Q: What does r2SCAN give for ZrTiCu intermetallic (space group P4/nmm)?
A: The volume is 17 Å³/atom.

Task: estimate the r2SCAN result for a (101) slab of titanium nickel silicide TiNi2Si3 (space group I4/mmm) (3.7 Å thick layer).
Answer: surface energy 2.0 J/m2

Task: estimate the r2SCAN+rVV10 result for a (100) slab of BaMg2Sn2 intermetallic (space group P4/nmm) (7.3 Å thick layer).
Answer: calculated band gap 0.0 eV

Q: What does MS1 give for the cerium tin sulfide Ce3SnS8 (space group Pm-3m)?
A: The energy of formation is -1.3 eV/atom.

Task: estimate the PBEsol result for Hf2PdGe2 (space group P4/mbm).
Answer: bulk modulus 158 GPa

Task: estimate the HISS result for a (010) film of RbAg2Cl3 (about 8 Å thick (on the ordered crystal's own axes), with Cu for the outermost Ag).
Answer: ionization energy 5.9 eV

Q: What does r2SCAN give for a (110)-oriented Ba4SiCl4 surface (space group C2/m) (13.2 Å thick layer)?
A: The electron affinity is 1.9 eV.

Task: estimate the PBEsol result for the calcium ruthenium oxide Ca2Ru2O7 (space group I4_1/amd).
Answer: lattice constant a 7.163 Å and lattice constant c 10.13 Å

Q: What does HISS give for a (11-20) slab of zinc oxide ZnO (space group R3m) (9.7 Å thick layer)?
A: The electron affinity is 3.8 eV.
In the lab, ZnO (P63mc) shows an electron affinity of 4.38 eV ((11-20) face).

Q: What does r2SCAN+SOC give for VPd8 intermetallic (space group I4/mmm)?
A: The density of states within about 0.4 eV of the Fermi level is 0.996 states/eV per atom.

Task: estimate the r2SCAN+SOC result for a (11-20)-oriented InCdAsS surface (space group R3m) (8.5 Å thick layer).
Answer: ionization energy 5.6 eV

Q: What does BEEF-vdW give for neutral Al on the B site (site 2 of 2) in johachidolite (AlCaB3O7) (48-site supercell)?
A: The calculated widest gap near the Fermi level is 5.359 eV and the calculated gap between filled and empty levels is 5.359 eV.

Task: estimate the HSE06 result for a (100)-oriented Pb5S3SeTe surface (space group Imm2) (6.4 Å thick layer) (remark: doubtful: it includes the strain energy of another functional's geometry).
Answer: surface energy 0.6 J/m2

Task: estimate the r2SCAN result for a neutral Si vacancy defect (site 3 of 7) in Ni7PdGeSi7 (space group Pm) (32-site supercell).
Answer: mean outward shift of the defect site's first shell of neighbours 0.014 Å and largest shift of a host atom 0.138 Å

Task: estimate the PBEsol result for a (311)-oriented α-Cr surface (4.7 Å thick layer) (remark: doubtful).
Answer: density of states within about 0.2 eV of the Fermi level 1.163 states/eV per atom, spin polarisation near the Fermi level -1.43 % and largest spin moment on one atom 1.962 μB

Q: What does HISS give for the (110) surface of inverse Heusler Mn2CoGa (space group F-43m) (8.0 Å film)?
A: The net moment is 2.3 μB/atom.